Calculated properties

Task: estimate the GGA-PBEsol result for CdMg2SSe2 (Imm2).
Answer: CBM effective mass 0.18 m₀

Task: estimate the GGA-PBEsol result for Sc3Au2Zn2In2 (Cm).
Answer: average DOS within approximately ±0.2 eV of the Fermi level 0.647 states/eV per atom, GH 44.86 GPa, Young's modulus (Voigt–Reuss–Hill average) 116.2 GPa, Poisson's ratio (Voigt–Reuss–Hill average) 0.295, vL (polycrystal) 4.205 km s⁻¹ and polycrystalline transverse sound velocity 2.267 km s⁻¹

Q: What does r²SCAN give for La5As4Bi (I4/mmm) (-3% [110] uniaxial strain)?
A: The lattice constant a is 4.398 angstrom, the unit-cell edge length c is 31.54 angstrom, the volumetric mass density is 6.553 g/cc, the average nearest-neighbor distance is 3.055 angstrom, the shortest Bi–neighbor distance in the first coordination shell is 3.056 angstrom and the d_max from Bi to its first coordination shell is 3.300 angstrom.

Q: What does optB88-vdW give for CSe2 (Cmce) (remark: doubtful: it relaxed to a cell whose proportions differ from the given one's by over 8%)?
A: The formation energy per atom is 0.71 eV per atom.

Task: estimate the HSE06+D3(BJ) result for ordered GaTe0.25Se0.75 (Cm) (+2.4% [010] uniaxial strain).
Answer: calculated VBM–CBM gap 1.35 eV

Task: estimate the rMS-RPBEl result for PbAs2O6 (P-31m) (using the PbV2O6 cell parameters).
Answer: orientationally averaged effective hole mass (harmonic average) 0.616 m₀

Q: What does GGA-PBEsol give for ZrRuCoGa (P4/nmm)?
A: The average DOS within approximately ±0.4 eV of the Fermi level is 0.486 states/eV per atom, the spin polarisation near the Fermi level is -1.36 % and the energy difference ΔE with respect to the F-43m ordered configuration is -15.60 meV/atom.

Q: What does r²SCAN+rVV10 give for SnH3BCl5NSi (P21/m)?
A: The formation energy per atom is -0.80 eV per atom.

Task: estimate the MACE-MPA-0 (machine-learned potential) result for Y2InGa2P5 (I4mm).
Answer: atomic volume 20.5 A^3/atom

Task: estimate the HSE result for scheelite-type YVO4 (I41/a) (+1.2% biaxial strain in the (100) plane).
Answer: atomic volume 11.9 A^3/atom
In the lab, unstrained YVO4 (I41/amd) shows a volume of 13.28 Å³/atom (diffraction).

Q: What does HSE give for BaSr2RuSb2O6 (P3m1) (ε_biax = +3% in the (0001) plane)?
A: The average DOS within approximately ±0.4 eV of the Fermi level is 0.235 states/eV per atom.

Task: estimate the OFR2 result for Ti3NbFe (C2/m).
Answer: average DOS within approximately ±0.2 eV of the Fermi level 1.031 states/eV per atom

Q: What does HSE give for W7Ni (Im-3m)?
A: The formation energy per atom is 0.16 eV per atom.

Task: estimate the LDA result for HgHfN2 (P3m1).
Answer: lowest zone-center optical phonon frequency (negative if imaginary) -65.77 cm-1

Q: What does PET-MAD-S 1.6+D3(BJ) (machine-learned potential) give for ordered BiSbS0.5Te2.5 (P2/m)?
A: The lowest zone-center optical phonon frequency (negative if imaginary) is -26.76 cm-1.

Q: What does PBEsol+DMFT give for NbTiPt6 (P4/mmm)?
A: The largest lasting magnetic moment of any d shell in the paramagnetic regime is 0.290 μB, the largest instantaneous d-shell moment m_inst is 1.716 μB and the effective mass enhancement is 1.161.